According to r²SCAN, the lithium nickel iron oxide Li4NiFe3O8 [C2, no. 5] has a cohesive energy Ec of 4.79 eV atom⁻¹.

At the r²SCAN level, Ta4RuC3 [R-3m] shows a D_calc of 14.34 g/cm^3, an energy above the convex hull of competing phases of 70 meV atom⁻¹, a cohesive energy Ec of 8.20 eV atom⁻¹ and a DOS at the Fermi level of 0.46 per eV per atom.

According to BEEF-vdW, the sodium nickel arsenide NaNi2As2 [I4/mmm, no. 139] has a net magnetization of 0.0 μB per atom.

At the r²SCAN level, V3Be intermetallic [Pm-3n, no. 223] shows a bulk modulus B0 of 159 GPa.

At the r²SCAN level, Th2Os intermetallic [I4/mcm, no. 140] shows a V/N of 26 Å³ per atom.

At the HSE level, Li2BeSiS4 [I-4] shows a calculated bandgap of 4.2 eV.

According to r²SCAN, guyanaite (CrO(OH)) [Pmn2_1, no. 31] has a largest atomic magnetic moment of 2.38 μ_B, a spontaneous magnetization of 0.00 T and a ferromagnetic stabilization energy relative to the lowest competing magnetic order of -13 meV per magnetic atom.

According to r2SCAN+U, Cs2Ni2(TeO3)3 [R3m, no. 160] has a D_calc of 5.41 g/cm^3 and an energy above the convex hull of competing phases of 34 meV atom⁻¹.

According to r²SCAN, LiBaAgS2 [P42/mmc] has a calculated direct gap Eg^dir of 1.74 eV.

At the PBEsol, at 300 K with vibrations level, Li5TaO5 [I-4] shows a PBEsol volume at room temperature including vibrational effects of 9.20 Å³ per atom.

At the GGA-PBE level, rock-salt SrSe shows a V/N of 31 Å³ per atom. When it is measured, the volume is 30.23 Å³/atom (diffraction).

According to GGA-PBE, the titanium iron germanide Ti4Fe2Ge3 [Amm2, no. 38] has a D_calc of 6.46 g/cm^3, an energy above the convex hull of competing phases of 79 meV atom⁻¹, a cohesive energy Ec of 5.20 eV atom⁻¹ and a DOS at the Fermi level of 0.96 per eV per atom.

At the HSE06 with spin-orbit coupling level, the thallium copper thorium selenide TlCuThSe3 [Cmcm, no. 63] shows a calculated bandgap of 2.5 eV.

According to r²SCAN, TaAuAl intermetallic [P4_122, no. 91] has a net magnetization of 0.0 μB per atom.

According to r2SCAN+rVV10, the silver indium telluride AgIn5Te8 [P-42m, no. 111] has an E_f of -0.4 eV atom⁻¹. Measurements on AgIn5Te8 (P-42m) find a formation enthalpy of -507.1 kJ/mol, or -0.3754 eV/atom (powder, 298 K, solid-state EMF at 420-489 K).

According to r²SCAN, the sodium fluoride NaF [Cmmm, no. 65] has a D_calc of 2.57 g/cm^3, an energy above the convex hull of competing phases of 64 meV atom⁻¹ and a cohesive energy Ec of 3.86 eV atom⁻¹. In experiments on NaF (Fm-3m), the cohesive energy is 760 kJ/mol (atomization energy of the solid, per formula unit). In experiments on NaF (villiaumite, Fm-3m), the density is 2.78 g/cm³.